Calculated properties

| formula | symmetry | case | theory | remark | result | measured |
|---|---|---|---|---|---|---|
| AgCd | No. 221 | - | DFT (PBEsol) | - | a-axis length 3.311 angstrom; calculated density 10.08 g cm⁻³; mean nearest-neighbour distance 2.868 angstrom | a = 3.32 Å (CsCl type) |
| AuGaSeTe | I212121 | - | DFT (PBEsol) | - | average volume per atom 26.8 Å^3/atom | - |
| Y6ScGaN8 | No. 10 | - | DFT (PBEsol) | - | average volume per atom 13.3 Å^3/atom | - |
| ordered Sc0.5In0.5N | No. 8 | under uniaxial strain of -0.75% in the [010] direction | PET-MAD-S 1.6+D3(BJ) (machine-learned potential) | - | E_strained − E_unstrained 0.760 meV atom⁻¹; σ (uniaxial, tension positive) -2.696 GPa | - |
| Ba2Sn3 | No. 71 | - | DFT (PBEsol) | - | average volume per atom 34.5 Å^3/atom | - |
| ordered AlSb0.5As0.5 | No. 115 | - | PET-MAD-S 1.6 (machine-learned potential) | - | average volume per atom 26.1 Å^3/atom | - |
| In6PAs2Sb3 | No. 8 | +0.5% (100) biaxial strain | r2SCAN meta-GGA | - | longest In bond length in the first coordination shell 3.248 angstrom; strain perpendicular to the (100) plane -0.271 % | - |
| PbGeO3 | No. 155 | - | DFT (PBE) | - | a-axis length 5.755 angstrom; length of lattice vector c 14.08 angstrom; calculated density 8.091 g cm⁻³; mean nearest-neighbour distance 2.060 angstrom | PbGeO3 (phase not stated): density = 6.54 g/cm³ (single crystal) |
| Ir2Si | No. 194 | - | DFT (PBEsol) | - | density of states N(E) averaged over approximately E_F ± 0.2 eV 0.485 states/eV per atom | - |
| Li2ZrTeO6 | No. 146 | +1.6% (0001) biaxial strain | LDA+SOC | - | E_strained − E_unstrained 3.627 meV atom⁻¹; mean in-plane normal stress in the tension-positive convention 3.448 GPa | - |
| SnPtS4 | No. 164 | - | PET-OMAD-S+D3(BJ) (machine-learned potential) | doubtful: it relaxed to a cell whose proportions differ from the given one's by over 8% | lowest ω_opt(Γ) (< 0 if imaginary) 47.25 1/cm | - |
| ZnCdW2O8 | P2 | +1.6% uniaxial strain along [100] | DFT (PBE) | - | CBM effective mass 1.61 mₑ | - |
| CsRbO | No. 216 | - | DFT (PBEsol) | - | formation enthalpy -0.99 eV/atom | - |
| PbSi3C2Ge2 | No. 8 | -0.5% (001) biaxial strain | GFN1-xTB (tight binding) | - | density of states N(E) averaged over approximately E_F ± 0.2 eV 0.188 states/eV per atom | - |
| PdCd3 | No. 221 | under uniaxial strain of -3% in the [001] direction | vdW-DF2 | without LO-TO splitting | highest Γ-point phonon frequency 127 1/cm | - |
| Ba2SrZr3O9 | No. 65 | - | DFT (PBE) | - | calculated minimum vertical band gap 3.402 eV | - |
| rock-salt SrSe | - | under 2 GPa pressure | CHGNet 0.3.0+D3(BJ) (machine-learned potential) | - | average volume per atom 28.8 Å^3/atom | SrSe (Fm-3m) at ambient pressure: volume = 30.23 Å³/atom (diffraction) |
| Cu2MnNiF7 | No. 74 | - | PBE+U | - | largest on-site spin moment 4.510 μB | - |
| ZrSiC2 | No. 156 | - | PET-OMAD-S (machine-learned potential) | without LO-TO splitting | highest Γ-point phonon frequency 832 1/cm | - |
| Pb2TiHfO6 | No. 123 | - | r2SCAN meta-GGA | - | average volume per atom 13.1 Å^3/atom | - |
| HfTi5N6 | No. 12 | - | MACE-MPA-0 (machine-learned potential) | - | average volume per atom 10.0 Å^3/atom | - |
| LuPd4P2 | No. 136 | - | SCAN | doubtful: it includes the strain energy of another functional's geometry | formation enthalpy -0.84 eV/atom | - |
| MgCuP | Pnma | +4.5% shear strain between [100] and [001] | r2SCAN meta-GGA | - | E_strained − E_unstrained 5.602 meV atom⁻¹; τ 2.714 GPa | - |
| Ni3Au | No. 225 | - | DFT (PBEsol) | - | average volume per atom 12.1 Å^3/atom | - |